First-principles data

Co4Cu (R-3m), (10-11) surface, 8.5 Å film
functional: DFT-LDA
work function Φ: 4.63 eV

NiSrGeN(1 0 0) slab (P4/nmm), 5.6 Å thick
functional: GGA-PBEsol
work function Φ: 3.36 eV

AlB2-type CrB2(10-11) slab, 5.8 Å thick
functional: GGA-PBEsol
work function Φ: 5.10 eV
experiment: CrB2 (P6/mmm): work function 3.1 eV (thermionic emission)

Co4Fe(10-11) slab (P-3m1), 8.5 Å thick
functional: GGA-PBEsol
work function Φ: 4.74 eV

Ni3IrSe8 (P-3m1), 2D form, 3-layer
functional: rVV10
work function Φ: 5.32 eV

V8Mo (I4/mmm), (100) surface, 13.4 Å film
functional: HISS
work function Φ: 3.53 eV

AlCr(1 1 0) slab (Imma), 8.6 Å thick
functional: DFT-LDA
remark: doubtful
work function Φ: 4.19 eV

Pd4SiP (I41/amd), (110) surface, 4.0 Å film
functional: MS-PBEl
work function Φ: 4.76 eV

Ni2Zr3Si4(0 1 0) slab (C2/m), 7.8 Å thick
functional: DFT-LDA
work function Φ: 4.28 eV

Mn6Ge2P(10-10) slab (P-62m), 5.5 Å thick
functional: HSE
work function Φ: 4.17 eV

Ti3Se2 (I4/mmm), 2D form, 1 ML
functional: r²SCAN
work function Φ: 4.27 eV

GaNiV4(1 0 0) slab (Cmmm), 7.8 Å thick
functional: r²SCAN
work function Φ: 4.52 eV

InBa2O4(0 0 1) slab (I4/mmm), 6.6 Å thick
functional: GGA-PBEsol
work function Φ: 4.04 eV

Ni2PdCoFe2(1 0 0) slab (C2/m), 7.5 Å thick
functional: GGA-PBEsol
work function Φ: 4.39 eV

Y3Pd2 (P4/mbm), (100) surface, 11.5 Å film
functional: HISS
work function Φ: 3.25 eV

InPdPtCa(1 1 0) slab (F-43m), 7.1 Å thick
functional: rev-vdW-DF2
work function Φ: 3.64 eV

AlZnNi4Zr2(11-20) slab (P-3m1), 10.1 Å thick
functional: GGA-PBEsol
work function Φ: 4.38 eV

CrB-type SrGe(0 0 1) slab, 18.6 Å thick
functional: DFT-LDA
work function Φ: 2.97 eV

Zn4Au2Zr3(0 0 1) slab (C2/m), 7.0 Å thick
functional: HSE
work function Φ: 4.07 eV

Rh2Pt (P-3m1), (0001) surface, 13.2 Å film
functional: optB86b-vdW
work function Φ: 5.44 eV

Pt7Rh3, film, in (100) orientation,, approx. thickness: 14 Å, orientation: {110} (parent cubic basis)
functional: SG4
work function Φ: 4.79 eV

SnInCu(1 0 1) slab (P4_2/mmc), 7.3 Å thick
functional: vdW-DF-cx
work function Φ: 4.06 eV

V2Nb(10-10) slab (P6_3/mmc), 8.7 Å thick
functional: HSE12s
work function Φ: 3.90 eV

delafossite CoPdO2(11-20) slab (R-3m), 8.4 Å thick
functional: BEEF-vdW
work function Φ: 4.80 eV
experiment: CoPdO2 (R-3m): work function 7.8 eV (single crystal, (0001) face, scanning tunnelling microscopy)

TiScSi(0 0 1) slab (P4/nmm), 21.5 Å thick
functional: vdW-DF-cx
work function Φ: 2.63 eV

Rh3Pt (I4/mmm), (100) surface, 7.6 Å film
functional: HSE
work function Φ: 5.42 eV

Pt2Co(1 1 0) slab (I4/mmm), 3.8 Å thick
functional: LDA+SOC
work function Φ: 5.70 eV

AlAuTi(11-20) slab (P-6m2), 10.9 Å thick
functional: MS-B86bl
work function Φ: 4.41 eV

Po(0001) slab (R-3m), 12.6 Å thick
functional: DFT-LDA
work function Φ: 4.63 eV

MoTaS2Se2 (Pmc2_1), 2D form, 2-layer
functional: HSE06+D3(BJ)
remark: doubtful
work function Φ: 5.94 eV

SnInMg2Sr(1 0 0) slab (I4mm), 11.7 Å thick
functional: BEEF-vdW
remark: doubtful: the k-mesh, or the interpolation on it, may be too coarse
work function Φ: 3.75 eV

Pd2AuZn (Fm-3m), (110) surface, 11.0 Å film
functional: vdW-DF3-opt1
work function Φ: 5.17 eV